DFT results

At the r2SCAN+D3(BJ) level, orthorhombic Ga2B3N4As in Imm2 (lattice parameters set to Al2B3N4As values) shows a theoretical VBM–CBM gap of 0.0 eV.

According to AM05, SrCaFePbO6 in F-43m has a theoretical VBM–CBM gap of 0.0 eV.

At the HSE06 hybrid DFT level, Na8SF6 in R-3 shows a theoretical VBM–CBM gap of 4.3 eV.

Measurements on CuCrO2 (R-3m) find a band gap of 3.2 eV. According to DD-PBE0, hexagonal copper chromium oxide CuCrO2 in P63/mmc (udud magnetic order) has a theoretical VBM–CBM gap of 2.6 eV.

At the HSE06 hybrid DFT level, monoclinic strontium gallium tantalum oxide SrGaTaO5 in C2/c (uniaxially strained by +0.75% along [010]) shows a theoretical VBM–CBM gap of 5.2 eV.

At the HSE06 hybrid DFT level, D022 Al3V ((110) biaxial strain, ε = +1%) shows a theoretical VBM–CBM gap of 0.0 eV.

Experiment gives unstrained SrCu2O2 (I41/amd) a band gap of 3.3 eV. According to DFT-LDA, SrCu2O2 in I41/amd (+2.25% uniaxial strain along [110]) has a theoretical VBM–CBM gap of 1.7 eV.

At the B3LYP level, orthorhombic Hg2CdS2Se in Cmc21 shows a theoretical VBM–CBM gap of 1.1 eV.

At the HSE06 hybrid DFT level, tetragonal barium tungsten oxide BaW7O9 in P4/mmm shows a theoretical VBM–CBM gap of 0.0 eV.

According to HSE06 hybrid DFT, trigonal lead magnesium chloride PbMg2Cl6 in P-31m (under +1.12% shear between [1-100] and [11-20]) has a theoretical VBM–CBM gap of 5.2 eV.

At the CAM-B3LYP level, CuAlTiSe4 in I-4 shows a theoretical VBM–CBM gap of 4.7 eV.

At the SCAN level, cubic Y2Si2O7 in Fd-3m (uniaxial strain ∥ [110]: +1%, transverse dimensions constant) shows a theoretical VBM–CBM gap of 5.5 eV.